{"formula": "tetragonal CuTi8Sn7F48", "sg": "P4/m", "xc": "DFT-r2SCAN", "D_calc [g/cm^3]": 3.20, "decomposition energy (negative if stable) [meV per atom]": 49, "E_coh per atom [eV/atom]": 4.79}
{"formula": "cubic ZrCu5(210) surface", "sg": "F-43m", "xc": "DFT-r2SCAN", "specific surface energy [J m⁻²]": 1.94}
{"formula": "monoclinic CuMnP2S6", "sg": "C2", "xc": "r2SCAN+rVV10", "interlayer sliding barrier [meV/Å²]": 1.29, "interlayer sliding barrier (at the harder gap if there are two) [meV/Å²]": 1.29}
{"formula": "monoclinic ordered Ca4Mg0.5Cd1.5As2Te3", "sg": "Pm", "case": "neutral As-site vacancy (VAs), As-rich chemical potentials", "xc": "r2SCAN+rVV10", "formation energy [eV]": 2.92}
{"formula": "trigonal NaYZn2S4", "sg": "P-3m1", "xc": "r2SCAN+rVV10", "volume [Å3/atom]": 21.1}
{"formula": "tetragonal BaSc3Ru2Ge", "sg": "P4/nmm", "xc": "DFT-r2SCAN", "E_surf for the lowest-energy termination of the most easily formed face [J m⁻²]": 0.24, "work function Φ for the most stable facet and termination [eV]": 1.76}
{"formula": "rhombohedral CaScO2(01-12) surface", "sg": "R-3m", "xc": "DFT-r2SCAN", "specific surface energy [J m⁻²]": 0.75}
{"formula": "Hf2ZrO6", "sg": "Pca21", "xc": "DFT-r2SCAN", "total magnetic moment per atom [Bohr magnetons per atom]": 0.00}
{"formula": "perovskite SrIrO3(100) surface", "sg": "Pnma", "xc": "RPBE", "oxygen adsorption energy calculated with the RPBE functional [eV]": 1.40}
{"formula": "rhombohedral Cs12O3Te2", "sg": "R-3m", "xc": "r2SCAN+rVV10", "exfoliation energy [meV/Å²]": 11.9}
{"formula": "rock-salt YTe", "sg": "Fm-3m", "xc": "DFT-r2SCAN", "volume [Å3/atom]": 29.3, "experimental value": "volume 28.57 Å³/atom (diffraction)"}
{"formula": "tetragonal Cr2RhPt2", "sg": "I4/mmm", "xc": "DFT-r2SCAN", "volume [Å3/atom]": 14.2}
{"formula": "orthorhombic KGaAs4", "sg": "Pnma", "xc": "DFT-r2SCAN", "E_form [eV/atom]": -0.41}
{"formula": "trigonal HgSb2O6", "sg": "P-31m", "xc": "DFT-r2SCAN", "D_calc [g/cm^3]": 7.50, "decomposition energy (negative if stable) [meV per atom]": -11, "E_coh per atom [eV/atom]": 3.79}
{"formula": "LiHfPd", "sg": "P4/nmm", "xc": "DFT-r2SCAN", "D_calc [g/cm^3]": 9.47, "decomposition energy (negative if stable) [meV per atom]": 91, "E_coh per atom [eV/atom]": 4.44, "N(EF) [per eV per atom]": 0.47}
{"formula": "tetragonal LiYF4", "sg": "I4_1/a", "xc": "r2SCAN+rVV10", "electron self-trapping energy [eV]": 1.34, "self-trapped electron level depth [eV]": 2.90, "electron hopping activation energy Ea [eV]": 0.17}
{"formula": "CoSc2SbI2", "sg": "P3m1", "case": "neutral I vacancy, I-rich", "xc": "r2SCAN+rVV10", "formation energy [eV]": 3.26}
{"formula": "rhombohedral Ba3W2O9", "sg": "R-3c", "case": "substitutional K impurity at the Ba site (KBa)", "xc": "derived from HSE06, and from the study of a defect (r2SCAN, against HSE06's band edges, with one trapped carrier's self-interaction removed)", "depth of the dopant acceptor level from the nearest band edge [eV]": 1.23}
{"formula": "YPt6O8", "sg": "Pm-3", "xc": "DFT-r2SCAN", "calculated electronic band gap [eV]": 0.00}
{"formula": "delafossite AgScO2", "sg": "R-3m", "xc": "DFT-HSE06", "total magnetic moment per atom [Bohr magnetons per atom]": 0.00}
{"formula": "AgF3", "sg": "P3221", "xc": "DFT-HSE06", "calculated direct gap Eg^dir [eV]": 2.03, "calculated fundamental gap including spin–orbit effects [eV]": 1.94}
{"formula": "Li4WO5", "sg": "P-1", "xc": "DFT-HSE06", "calculated direct gap Eg^dir [eV]": 5.11, "calculated fundamental gap including spin–orbit effects [eV]": 5.02, "experimental value": "band gap 4.12 eV (powder, UV-Vis diffuse reflectance)"}
{"formula": "TiVW2C4", "sg": "R-3m", "xc": "DFT-r2SCAN", "E_form [eV/atom]": -0.42}
{"formula": "Zr7Sn16TcO48", "sg": "P-31m", "case": "(11-20) surface", "xc": "DFT-r2SCAN", "specific surface energy [J m⁻²]": 1.38}
{"formula": "orthorhombic TiSnSeS2", "sg": "Pnma", "xc": "r2SCAN+rVV10", "total magnetic moment per atom [Bohr magnetons per atom]": 0.00}
{"formula": "cubic Ca4Ir6O19", "sg": "I23", "xc": "DFT-r2SCAN", "D_calc [g/cm^3]": 7.19, "decomposition energy (negative if stable) [meV per atom]": 36, "E_coh per atom [eV/atom]": 5.15, "N(EF) [per eV per atom]": 0.19}
{"formula": "orthorhombic CdTiO3", "sg": "Pnma", "xc": "DFT-r2SCAN", "volume [Å3/atom]": 11.0, "experimental value": "CdTiO3 (Pna21): volume 11.03 Å³/atom (diffraction)"}
{"formula": "orthorhombic TiO2", "sg": "Pbcn", "xc": "DFT-HSE06", "calculated direct gap Eg^dir [eV]": 3.87, "experimental value": "TiO2 (anatase, I41/amd): smallest direct gap 3.5 eV"}
{"formula": "orthorhombic Pd38Zn6As", "sg": "Amm2", "case": "C interstitial (C_i)", "xc": "DFT-r2SCAN", "binding energy Eb of one inserted C atom [eV]": -0.03, "relaxation volume Ω_rel of an interstitial carbon atom [Å³]": 5.5, "change in total magnetic moment of the cell on adding one C atom [μB]": -6.98}
{"formula": "monoclinic Mg2Cd5Sb2Te4(106) surface", "sg": "C2/c", "xc": "r2SCAN+rVV10", "E_vac − E_VBM [eV]": 5.07}
{"formula": "rhombohedral ZnW6O12(12-32) surface", "sg": "R-3", "xc": "DFT-r2SCAN", "specific surface energy [J m⁻²]": 2.24}
{"formula": "tetragonal K3ZnH5", "sg": "I4/mcm", "xc": "DFT-r2SCAN", "total magnetic moment per atom [Bohr magnetons per atom]": 0.00}